Simulation summary

orthorhombic ZnMgCd₂S₂Se₂ [Fmm2], uniaxial strain ∥ [010]: -0.8% / GGA-PBE / energy relative to the unstrained cell 0.315 meV/atom / uniaxial stress, positive in tension -0.425 GPa
CoFeNi2 [P4mm] / GGA-PBE / volume 11 Å³/atom
tetragonal lanthanum gallium telluride (LaGa₃Te₄) [I422] / GGA-PBE / volume 28 Å³/atom
bcc W / GGA-PBE / Poisson's ratio (Hill average) 0.294 / longitudinal speed of sound in a polycrystal 5.133 km/s / transverse speed of sound in a polycrystal 2.773 km/s / elastic Debye temperature 364.3 K; vs lab value: Poisson's ratio 0.28 (polycrystal, 295 K), longitudinal speed of sound 5221 m/s, or 5.221 km/s (293 K, annealed), transverse speed of sound 2.89 km/s (polycrystal, 295 K), Debye temperature 310 K (bcc, mean value)
rhombohedral ordered Ga₀.₄In₀.₆As [R3m] / HSE / calculated band gap 0.4 eV
orthorhombic hafnium zirconium chromium nitride (HfZrCrN₃) [Imm2] / PBE+rVV10L (remark: doubtful) / density of states within about 0.2 eV of the Fermi level 0.428 states/eV per atom
GaAlP2 [Cm], -2.25% uniaxial strain along [010] / SevenNet-0 (machine-learned potential) / volume 21 Å³/atom
cubic zirconium niobium fluoride (ZrNbF₆) [Fm3̄m] / DFT-LDA / density of states within about 0.2 eV of the Fermi level 0.892 states/eV per atom
orthorhombic hafnium zirconium niobium oxide (Hf₂ZrNbO₈) [Pmm2], uniaxial ε_[001] = +2.4%, ε⊥ = 0 / GGA-PBEsol / mean distance to the nearest neighbour 2.049 Å / shortest distance from Zr to its first shell of neighbours 2.062 Å / longest distance from Zr to its first shell of neighbours 2.064 Å
trigonal lead tin germanide (PbSnGe₂) [P3m1] / PET-OMat-S (machine-learned potential) / elastic constant C44 20.15 GPa
NaCl-type NaBr / PBE0 / calculated smallest direct gap 6.029 eV; vs lab value: band gap 7.5 eV (rock-salt, approximate)
PtCu3Al4 [P4/mmm] / LAK / density of states within about 0.2 eV of the Fermi level 0.248 states/eV per atom
Mn2STe [R-3m], -2.4% uniaxial strain along [0001] / GGA-PBEsol / net moment 0.0 μB/atom
cubic cesium tin fluoride (Cs₂SnF₆) [Fm3̄m] / GGA-PBEsol (remark: without LO-TO splitting) / top optical phonon 540 cm-1
orthorhombic palladium nickel germanide (PdNiGe₂) [Pmn2₁] / r²SCAN (remark: doubtful: it includes the strain energy of another functional's geometry) / energy of formation -0.3 eV/atom
rhombohedral aluminum cadmium indium oxide (AlCdInO₄) [R3m], under 7.5 GPa pressure / PET-OMat-S (machine-learned potential) / lowest optical phonon at the zone centre (negative if imaginary) 67.32 cm⁻¹